Calculated properties

| crystal | symmetry | system | theory | remark | result | observed |
|---|---|---|---|---|---|---|
| CaCu2GeSe4 | I-42m, tetragonal | - | PBEsol | - | calculated min. direct gap 0.668 eV | - |
| TiSi2-type Al2Ru | - | (001)-plane biaxial strain: -1% | HSE06 | - | calculated band-gap energy 0.5 eV | unstrained Al2Ru (Fddd): band gap 0.3 eV (polycrystal, 95% dense, Arrhenius fit of resistivity above 500 K) |
| HgIr3V2 | P4/mmm, tetragonal | - | r2SCAN | - | formation energy from the elements -0.3 eV per atom | - |
| NiRhMo2 | P4/mmm, tetragonal | - | PBEsol | - | Debye temperature from elastic wave velocities 490.9 K | - |
| C2H10N2Te5 | P21212, orthorhombic | - | LAK | doubtful: it includes the strain energy of another functional's geometry | formation energy from the elements 0.1 eV per atom | - |
| Hf3Fe | Pnma | - | MACE-MPA-0 (machine-learned potential) | - | V/N 19 Å³ per atom | - |
| Au5Al | P4/mmm | - | MS0 | - | V/N 17 Å³ per atom | - |
| CS2 | Cmce, orthorhombic | - | HSE06+D3 | - | strong-absorption onset (α = 10 μm⁻¹) 4.337 eV; reflectance at 589 nm 11.31 %; RI at 589 nm 2.014; k (589 nm) 0.000; RI at 193 nm 0.056; k (193 nm) 0.571 | - |
| Al4InBAs6 | Cm, monoclinic | in the InAl4BP6 lattice | r2SCAN | - | optical transition energy (median) 5.077 eV | - |
| layered perovskite MoSr2O4 | I4/mmm, tetragonal | - | rMGGAC | - | density of states N(E) averaged over approximately EF ± 0.2 eV 0.336 states/eV per atom | - |
| NiCo3Zr2 | R-3m, rhombohedral | (10-10)-plane biaxial strain: +0.75% | PET-OMAD-S (machine-learned potential) | - | V/N 13 Å³ per atom | - |
| Sn2Si6C7Ge | R3m, rhombohedral | - | PBEsol | - | density of states N(E) averaged over approximately EF ± 0.4 eV 0.103 states/eV per atom | - |
| NiCoRu4Ta2 | P4/mmm, tetragonal | under uniaxial strain of -2% in the [001] direction | r²SCAN+rVV10 | - | calculated band-gap energy 0.0 eV | - |
| Sn4Pt | Ccce, orthorhombic | - | LAK | - | density of states N(E) averaged over approximately EF ± 0.2 eV 0.256 states/eV per atom | - |
| Hf3SiC | Cmcm, orthorhombic | - | r2SCAN | - | density of states N(E) averaged over approximately EF ± 0.2 eV 0.471 states/eV per atom | - |
| NbTiCr2N4 | P2/m, monoclinic | parallel (FM) spin order | PBEsol | - | lattice constant a 4.954 Å; cell parameter along the b axis 3.012 Å; unit cell dimension c 5.231 Å; calculated density 6.828 g/cm^3; average nearest-neighbor distance ⟨dNN⟩ 2.066 Å | - |
| CoPd2K2S4 | Fmmm, orthorhombic | antiferromagnetic order between adjacent (001) planes | HSE06 | - | maximum local spin moment 1.055 μ_B | - |
| C4H12CuN2O4 | P21/c, monoclinic | under 1 GPa | HSE06+D3 | - | V/N 8 Å³ per atom | C4H12CuN2O4 (P21/c) at ambient pressure: volume 8.71 Å³/atom (295 K, diffraction) |
| Co6Fe5Mn | Cmmm, orthorhombic | - | MEAM (force field) | - | V/N 12 Å³ per atom | - |
| HfHgCuAgS4 | I-4, tetragonal | - | HSE06 | - | calculated band-gap energy 1.6 eV | - |
| SnCoFe | P3m1, trigonal | - | WC | - | density of states N(E) averaged over approximately EF ± 0.2 eV 0.451 states/eV per atom; spin polarization P close to the Fermi level 18.05 %; maximum local spin moment 2.828 μ_B | - |
| Ga2Pd5Mg | I4/mmm, tetragonal | - | PET-MAD-S 1.6 (machine-learned potential) | - | V/N 15 Å³ per atom | - |
| C6H6Se6 | P21/c, monoclinic | in the C6H6S6 lattice | PBEsol+D3 | - | hole effective mass (harmonic mean over directions) 1.350 m_e | - |
| GaRu3C | Pm-3m, cubic | - | r2SCAN | - | formation energy from the elements 0.0 eV per atom | - |
| NbTa2SiC4 | P3m1 | - | PBEsol | - | elastic stiffness coefficient c33 334.8 GPa; elastic stiffness coefficient c44 56.15 GPa; Poisson's ratio (Hill) 0.339; polycrystalline longitudinal elastic wave velocity vl 6.092 km/s; polycrystalline shear wave velocity 3.007 km/s; Debye temperature from elastic wave velocities 427.9 K | - |
| SeO3 | Ama2, orthorhombic | - | HSE06+D3 | - | V/N 15 Å³ per atom | SeO3 (P-421c): volume 15.32 Å³/atom (diffraction) |
| Ga2Co4TaMg | P4/mmm, tetragonal | under uniaxial strain of +1.5% in the [110] direction | PBEsol | - | magnetization M 0.1 μB per atom | - |
| TiPt3Cu2 | Cmmm | - | HSE06 | without LO-TO splitting | highest-frequency Γ mode without LO–TO splitting 244 cm⁻¹ | - |
| CdNaRbTe2 | C2, monoclinic | - | LDA | - | calculated band-gap energy 0.9 eV | - |
| CsScH2P2O8 | P21/c | +4.5% uniaxial strain along [100] | r²SCAN+D3(BJ) | - | low-frequency dielectric constant 8 | - |
| C2H9N4O4P | Cc, monoclinic | - | HSE06+D3 | - | calculated min. direct gap 6.603 eV | - |
| InGa4N5 | Cm | - | MACE-MPA-0 (machine-learned potential) | - | Debye temperature from elastic wave velocities 528.0 K | - |